Calculated properties

Compound & Space group & Case & Method & Remark & Result & expt. \\
\hline
YB$_6$ & Pm-3m & Te$_\text{B}$ defect, on 1 of 24 sublattice sites & r²SCAN & - & density of states within about 0.4 eV of the Fermi energy 0.148 states/eV per atom & - \\
Ir$_2$HfSc & Cmmm & - & GGA-PBEsol & - & mean atomic volume 16.7 Å3/atom & - \\
InZnZr$_2$(1 1 0) & P4/mmm & d$_{slab}$ = 4.3 Å & r²SCAN & - & specific surface energy 1.47 J/m² & - \\
TaTiHf$_2$S$_2$Te$_5$Se & Pm & - & HSE06+D3(BJ) & doubtful: it includes the strain energy of another functional's geometry & ΔH$_{mix}$ relative to Hf$_3$TaS$_2$Te$_5$Se (Pm) and Ti$_3$TaS$_2$Te$_5$Se (Pm) -0.649 meV per atom & - \\
Ir$_3$La$_7$ & P6$_3$mc & - & r²SCAN & - & density of states within about 0.4 eV of the Fermi energy 1.020 states/eV per atom & - \\
Rh$_4$YMgSb$_2$ & R-3m & - & r²SCAN & - & density of states within about 0.2 eV of the Fermi energy 0.522 states/eV per atom & - \\
CsBiSTe & R3m & (11-20) surface, 13.0 Å film & LDA & - & calculated electronic band gap 1.56 eV & - \\
Ti4Pd4Zn & I4/mmm & neutral Zn-on-Ti antisite, 27-atom cell & r²SCAN & - & density of states within about 0.4 eV of the Fermi energy 0.839 states/eV per atom & - \\
Mn$_2$MgCl$_6$ & C2/m & v$_\text{Cl}^{0}$ defect (next to 2 Mg and 1 Mn), vs. pure elements, 36 atoms/cell & r2SCAN+rVV10 & not the ground state; doubtful: the run may have ended in a false, metastable or unconverged electronic or spin state & ΔE$_f$ 4.88 eV & - \\
NiYGe$_2$(0 0 1) & Cmcm & d$_{slab}$ = 8.3 Å & GGA-PBEsol & - & workfunction 4.14 eV & - \\
Sn$_3$Sr$_5$ & Fmmm & v$_\text{Sr}^{0}$ defect (5-fold site), Sn-rich limit, 32-atom supercell & r²SCAN & - & ΔE$_f$ 1.30 eV & - \\
Ga$_4$Ir$_2$Sr$_3$ & C2/m & - & GGA-PBEsol & - & calculated electronic band gap 0.00 eV & - \\
Cu$_2$GeSTeSe & P1 & - & rMS-RPBEl & - & density of states within about 0.4 eV of the Fermi energy 0.275 states/eV per atom & - \\
Ru$_4$TaHf$_3$ & P4/mmm & - & HISS & - & density of states within about 0.4 eV of the Fermi energy 0.317 states/eV per atom & - \\
Al$_2$MgBa$_2$As$_4$ & C2/m & - & MACE-MPA-0 (machine-learned potential) & without LO-TO splitting & top zone-centre optical mode 331 cm-1 & - \\
Sr2MgBi2 & Cmc21 & (110) surface, 18.8 Å film & r²SCAN & - & E$_{vac}$ − E$_{VBM}$ 3.08 eV & - \\
Li$_2$RbF$_3$(1 0 0) & Immm & d$_{slab}$ = 5.8 Å & GGA-PBEsol & - & E$_{vac}$ − E$_{VBM}$ 6.77 eV & - \\
MnAg$_2$I$_4$ & P-42m & Cu$_\text{Mn}$ defect, on 1 of 4 sublattice sites & optPBE-vdW & - & largest on-site spin moment 4.210 Bohr magnetons & - \\
ZnPbS$_2$ & P3m1 & P$_\text{S}$ defect (site 4 of 4), on 1 of 16 sublattice sites & r2SCAN+rVV10 & - & calculated width of the largest electronic gap close to E$_F$ 0.633 eV; calculated energy gap between occupied and unoccupied states 0.000 eV & - \\
CrPd8 & I4/mmm & (100) surface, 8.2 Å film & HSE & not the ground state & calculated electronic band gap 0.00 eV & - \\
B2 RuAl & Pm-3m & - & PET-OMat-S (machine-learned potential) & - & mean atomic volume 13.6 Å3/atom & volume 13.39 Å³/atom (diffraction) \\
MoWLa$_2$C$_3$(0 1 0) & Cm & d$_{slab}$ = 5.1 Å & HSE & - & workfunction 2.77 eV & - \\
Cu$_4$Ni$_3$Hf$_2$(0 0 1) & C2/m & d$_{slab}$ = 6.0 Å & r²SCAN & - & density of states within about 0.2 eV of the Fermi energy 0.774 states/eV per atom & - \\
BiPd$_4$As$_3$(0 1 0) & Imm2 & d$_{slab}$ = 18.0 Å & optB88-vdW & - & workfunction 5.09 eV & - \\